Computed values

Cs₂SnCl₅I in I4mm, No. 107 by DD-r2SCANH -> calculated band gap 4.26 eV
LiHfIrGe (lithium hafnium iridium germanide) in F-43m, No. 216 by LDA -> total (electronic + ionic) dielectric constant 26.3
BeZnSi₂Sb₂P₂ in C2, No. 5 by r²SCAN -> bulk modulus 74 GPa
Al₄PAs₃ in Pmm2, No. 25 by HSE06 -> calculated band gap 1.99 eV
As₂SSe₂ in R-3m, No. 166 by LDA (remark: doubtful: the gap is so narrow that the bands may be inverted) -> electron effective mass m* 0.11 m_0
Ca₄AsSe₂Cl in I4/mmm, No. 139 by DD-r2SCANH -> calculated band gap 2.71 eV
Y2Sc2As3S in Cmmm by BEEF-vdW -> formation energy from the elements -1.56 eV per atom
VCu in Pm-3m by BLYP (remark: without LO-TO splitting) -> highest phonon wavenumber at q = 0 (without LO–TO splitting) 166 cm^-1
TaAlSi (tantalum aluminum silicide) in P3₂12, No. 153 by PET-OMat-S (machine-learned potential) -> formation energy from the elements -0.35 eV per atom
r-BN in R3m, +1.5% uniaxial strain along [11-20] by rev-vdW-DF2 (remark: doubtful) -> isotropic average of the lattice thermal conductivity tensor at room temperature 292.0 W/m·K, 300 K lattice thermal conductivity (LTC) transverse to the c axis 433.3 W/m·K, κph ∥ c at room temperature 9.385 W/m·K, mean phonon thermal conductivity κph at room temperature, excluding phonon-isotope scattering 340.1 W/m·K [measured: unstrained BN (P63/mmc): thermal conductivity 4.8 W/(m K) (along c, 295 K, time-domain thermoreflectance); unstrained BN (cubic, F-43m): thermal conductivity 6 W/(cm K) (300 K); unstrained BN (phase not stated): thermal conductivity 390 W/(m K) (polycrystal, in the basal plane, 300 K, pyrolytic, 4.4% porosity)]
Al₇P₂Bi₃Sb₂ in R3m, No. 160 by HSE06 -> calculated band gap 0.18 eV
intermetallic HfTiMnAu in P4mm, No. 99 by AM05 -> calculated band gap 0.00 eV
rock-salt yttrium nitride in Fm-3m, No. 225, +3% uniaxial strain along [001], other dimensions held by QSGW -> calculated band gap 1.40 eV [measured: unstrained YN (Fm-3m): band gap 1.5 eV]
CaC2 in P42/mnm by evGW0@r2SCAN -> calculated direct gap Eg,dir 5.097 eV
In2PSb in P3m1 by GGA-PBEsol -> formation energy from the elements -0.08 eV per atom
Al₅P₂As₂Bi in R3m, No. 160, -1% biaxial strain in the (0001) plane by r²SCAN -> lattice parameter a 4.001 Å, c 50.08 Å, density 3.987 g/cm3, average nearest-neighbor distance 2.429 Å, min. Al–1NN distance 2.363 Å, maximum first-shell bond length around aluminum 2.716 Å